Computed values

r²SCAN predicts that PtNi$_2$Ag$_3$O$_6$ [C2/m, monoclinic] has a net spin moment of 0.25 Bohr magnetons per atom. HSE predicts that a slab cut parallel to the (010) plane of FePd$_5$ (~11 Å thick, outermost Pd replaced by Pt) has a net spin moment of 0.89 Bohr magnetons per atom. LDA predicts that Fe$_3$Ni$_2$ [Pmna, orthorhombic] has a net spin moment of 1.67 Bohr magnetons per atom. In the lab, Fe0.6Ni0.4 (alloy, Fm-3m) shows a saturation moment per atom of 1.673 μB (5 K, SQUID magnetometry). HISS gives Fe$_4$CoAl$_2$ [R$\bar{3}$m, rhombohedral] a net spin moment of 1.77 Bohr magnetons per atom.